DFT results

PBEsol predicts that a (001) film of SiO₂ (silica) (roughly 9 Å in thickness, outermost O sites occupied by Se) has a VBM depth below vacuum of 6.5 eV. PBEsol predicts that a sheet of Sn₃Ge₂S₇Se₃ (remark: doubtful) has a VBM depth below vacuum of 6.0 eV. LDA gives a sheet of WS2 (P63/mmc) (5 layers) a VBM depth below vacuum of 5.3 eV. As measured, WS2 (R3m) has an ionisation energy of 5.74 eV (film, 1 layer). HSE06@PBE predicts that the (112̄0) surface of AlYO₃ (P3m1) (film 9.9 angstroms in thickness) has a VBM depth below vacuum of 7.2 eV. PBEsol predicts that the (11-20) surface of In2PSb (R3m) (4.4 Å film) has a VBM depth below vacuum of 5.1 eV. HSE06 gives the (112̄0) surface of AlBN₂ (P3m1) (film 7.1 angstroms in thickness) a VBM depth below vacuum of 5.7 eV. r2SCAN predicts that the (11-20) surface of In4GaAs2Sb3 (R3m) (8.9 Å film) has a VBM depth below vacuum of 4.9 eV. LDA predicts that the (110) surface of rutile tin dioxide (P4₂/mnm) (film 13.5 angstroms in thickness) has a VBM depth below vacuum of 7.8 eV. In the lab, SnO2 (rutile, P42/mnm) shows an ionisation energy of 8.5 eV.